First-principles data

* RhCoNi2Ag2 (space group P1, no. 1): HSE12s (remark: doubtful: the cells may be in different spin or electronic states, so their differences needn't come from the stated change) largest spin moment on one atom 2.449 μB
* CoAl3 (space group P-3m1, no. 164): DFT (PBEsol) (remark: without LO-TO splitting) highest zone-center phonon frequency 377 cm⁻¹
* ZrSn3S5Te3 (space group P3m1, no. 156), S-site Br (site 1 of 5), 1 in 15: r2SCAN+D3(BJ) substitution energy -0.3 eV
* SnTaO3(1 0 0) slab (space group C2, no. 5), 7.7 Å film: MACE-MPA-0 (machine-learned potential) surface energy 0.5 J/m²
* PdSn(11-20) slab (space group P63/mmc, no. 194), 8.1 Å film: HSE06 hybrid DFT work function 4.4 eV
* Nb2WMo2S10 (space group Cm), sheet, 1 layer: HSE06+D3(BJ) (remark: doubtful: it includes the strain energy of another functional's geometry) formation energy -1.0 eV per atom
* tetragonal manganese mononitride, Mn-site Zn, 1 in 16: BEEF-vdW (remark: doubtful: it includes the strain energy of another functional's geometry) substitution energy 1.3 eV
* Ta2NbMo8 (space group C2/m), (100) surface, 7.8 Å film: MVS density of states within about 0.2 eV of the Fermi level 0.990 states/eV per atom
* Hf2TaNbCr2N6 (space group C2, no. 5): r2SCAN meta-GGA (remark: doubtful) formation energy -1.2 eV per atom
* RhCo2Ni(1 0 0) slab (space group I4/mmm, no. 139), 5.4 Å film: PBEsol+DMFT largest lasting moment of a d shell in the paramagnet 1.584 μB, largest instantaneous moment of a d shell 1.891 μB, mass enhancement of the quasiparticles 4.019
* silicon ditelluride, sheet: mBEEF electron affinity 3.6 eV
* YCo2Ge2 (space group P4/nmm, no. 129): MACE-MPA-0 (machine-learned potential) elastic constant C44 56.90 GPa, Poisson's ratio (Hill average) 0.338, longitudinal speed of sound in a polycrystal 5.079 km/s, transverse speed of sound in a polycrystal 2.514 km/s, elastic Debye temperature 333.8 K [lab value: YCo2Ge2 (I4/mmm): Debye temperature 400 K (single crystal, calorimetric, relaxation calorimetry)]
* HfZr4C4(1 0 0) slab (space group I4/m, no. 87), 11.1 Å film: DFT (PBEsol) density of states within about 0.2 eV of the Fermi level 0.293 states/eV per atom
* PdAg3, (100) film, about 12 Å thick ({0001} on the underlying hexagonal axes), with Zn for the outermost Ag: r2SCAN meta-GGA work function 4.6 eV
* PoBiBr (space group P3m1): r2SCAN+D3(BJ) formation energy -0.6 eV per atom
* Ni8CuAu (space group C2/m, no. 12): PET-OMat-S (machine-learned potential) shear modulus (Hill average) 70.70 GPa, Young's modulus (Hill average) 188.3 GPa, highest zone-centre vibration of the computed cell 278.7 cm⁻¹, energy of mixing from Ni4Cu and Ni4Au in the Immm structure 2.052 meV/atom, Poisson's ratio (Hill average) 0.332, longitudinal speed of sound in a polycrystal 5.187 km/s
* BaTiO3 (space group C2/c), (001) surface, 11.9 Å film: DFT (PBEsol) ionization potential 5.6 eV
* wurtzite-stannite copper zinc silicon selenide, Zn-site Fe, 1 in 4: DFT (PBEsol) substitution energy 1.4 eV
* YScPt (space group P-62m), (10-10) surface, 18.3 Å film: HSE06 hybrid DFT computed band gap 0.0 eV
* Zr5Te6 (space group P-3m1), Fe substituting for Zr (site 1 of 4), 1 in 15: r2SCAN meta-GGA substitution energy 2.9 eV
* delafossite LaCuO2 (space group R-3m), Rh substituting for Cu, 1 in 8: DD-RSH-CAM computed gap between filled and empty levels 3.648 eV, net spin moment of the cell 2 μB, largest spin moment on one atom 1.770 μB
* NbIr7 (space group Fm-3m): DFT (PBEsol) density of states within about 0.4 eV of the Fermi level 0.742 states/eV per atom
* CdHg4SSe4(0 1 0) slab (space group Imm2, no. 44), 4.3 Å film: HSE06 hybrid DFT electron affinity 4.0 eV
* Hf6FeNi (space group C2/m, no. 12), neutral Fe vacancy, 32-atom cell, from the pure elements: r2SCAN+rVV10 formation energy 0.7 eV
* iridium pernitride (space group P21/c, no. 14), N-site C (site 2 of 2), 1 in 24: r2SCAN meta-GGA substitution energy 0.9 eV
* Cu3Au-type MnPt3: r2SCAN meta-GGA density of states within about 0.4 eV of the Fermi level 0.661 states/eV per atom, spin polarisation near the Fermi level 13.96 %, largest spin moment on one atom 3.982 μB [lab value: ordered moment 3.72 μB (for Mn, Mn site, incompletely ordered alloy, polarized neutron diffraction)]
* RuAsSe (space group P21), (100) surface, 11.2 Å film: r2SCAN+rVV10 surface energy 1.2 J/m²
* GaAl3P2As2 (space group Amm2, no. 38), As-site Sn, 1 in 8: HSE06 hybrid DFT computed gap between filled and empty levels 0.000 eV
* Cu4Zn8Sn (space group C2/m, no. 12), Zn-site Hg (14-fold site), 1 in 16: r2SCAN meta-GGA substitution energy 0.4 eV
* HgSn3SbAs(0 1 0) slab (space group P21/m, no. 11), 8.2 Å film: r2SCAN+D3(BJ)-ATM work function 4.3 eV
* Ce2Ru2Al(1 1 0) slab (space group Cmce, no. 64), 10.1 Å film: HSE06 hybrid DFT work function 3.2 eV
* HgO (space group P3221), Ir substituting for Hg, 1 in 12: PBEsol+SOC (remark: doubtful: the moment doesn't fit the electron count, so bands are partly filled on this k-mesh) net spin moment of the cell 0.864 μB, largest spin moment on one atom 0.552 μB, largest orbital moment on one atom, in size 0.120 μB